Simulation summary

When Sr$_2$Ir$_2$ZnCd$_3$ [Pm] is calculated with DFT (r2SCAN), the theoretical density is 8.126 g/cm³, the mean NN distance is 2.785 Å, the lattice parameter a is 6.070 Å, the unit-cell parameter b is 4.538 Å, the length of lattice vector c is 7.584 Å and the β (conventional cell) is 109.7 deg.
We ran DFT (r2SCAN) on HfTa$_3$Ga$_4$Sb$_4$ [I4mm] and found that its theoretical density is 10.52 g/cm³, its mean NN distance is 2.765 Å, its lattice parameter a is 5.279 Å and its average distance from the Ta site to its 9 nearest neighbors is 2.861 Å.
We ran DFT (r2SCAN) on Y$_4$In$_2$O$_9$ [Cm] and found that its theoretical density is 6.072 g/cm³, its mean NN distance is 2.212 Å, its lattice parameter a is 13.97 Å, its unit-cell parameter b is 3.411 Å, its length of lattice vector c is 8.506 Å and its β (conventional cell) is 100.2 deg.
When PtCu$_5$ [P4/mmm] is calculated with DFT-PBEsol, the theoretical density is 11.80 g/cm³, the mean NN distance is 2.504 Å, the lattice parameter a is 2.689 Å, the length of lattice vector c is 9.977 Å and the average distance from the Pt site to its 12 nearest neighbors is 2.641 Å.
We ran DFT (r2SCAN) on Sr$_3$PbS$_4$ [Pmmm] and found that its theoretical density is 4.531 g/cm³, its mean NN distance is 3.009 Å, its lattice parameter a is 4.263 Å, its unit-cell parameter b is 6.027 Å, its length of lattice vector c is 8.533 Å and its average distance from the S site to its 6 nearest neighbors is 3.015 Å.
We ran hybrid DFT (HSE06) on wurtzite-derived orthorhombic zinc tin nitride [Pna2$_1$] and found that its theoretical density is 6.540 g/cm³, its mean NN distance is 2.052 Å, its lattice parameter a is 5.847 Å, its unit-cell parameter b is 6.741 Å, its length of lattice vector c is 5.465 Å and its average distance from Sn to its 4 nearest neighbors is 2.058 Å. When ZnSnN2 (Pna21) is measured, a = 5.954 Å (film, synchrotron XRD, on the paper's own axes).
We ran DFT (r2SCAN) on YNiHgGe$_2$ [I-4m2] and found that its theoretical density is 8.816 g/cm³, its mean NN distance is 2.625 Å, its lattice parameter a is 4.138 Å, its length of lattice vector c is 10.86 Å and its average distance from the Ge site to its 5 nearest neighbors is 2.530 Å.
When MnRuNiAl [F-43m] (+2.25% uniaxial strain along [001]) is calculated with DFT (r2SCAN), the theoretical density is 7.856 g/cm³, the mean NN distance is 2.551 Å, the shortest Mn–X distance (X in the first shell) is 2.551 Å, the longest Mn bond length in the first coordination shell is 2.551 Å and the avg. transverse strain ε$_T$ is -0.733 %.
We ran DFT-PBEsol on EuNiZnAl$_2$ [I4mm] and found that its theoretical density is 6.147 g/cm³, its mean NN distance is 2.537 Å, its lattice parameter a is 4.091 Å, its length of lattice vector c is 10.65 Å and its average distance from the Eu site to its 16 nearest neighbors is 3.247 Å.
We ran DFT-PBEsol on Cs$_2$Li$_2$SSe [P4mm] and found that its theoretical density is 4.058 g/cm³, its mean NN distance is 2.884 Å, its lattice parameter a is 4.534 Å, its length of lattice vector c is 7.777 Å and its average distance from the Cs site to its 9 nearest neighbors is 3.525 Å.
When HfVAl$_6$ [P4/mmm] is calculated with DFT (r2SCAN), the theoretical density is 5.162 g/cm³, the mean NN distance is 2.712 Å, the lattice parameter a is 3.835 Å, the length of lattice vector c is 8.557 Å and the average distance from the Hf site to its 12 nearest neighbors is 2.866 Å.
When Pd$_3$In$_2$ [P-3m1] is calculated with DFT (r2SCAN), the theoretical density is 9.667 g/cm³, the mean NN distance is 2.708 Å, the lattice parameter a is 4.463 Å, the length of lattice vector c is 5.467 Å and the average distance from the Pd site to the atoms in its nearest-neighbour shell is 2.841 Å.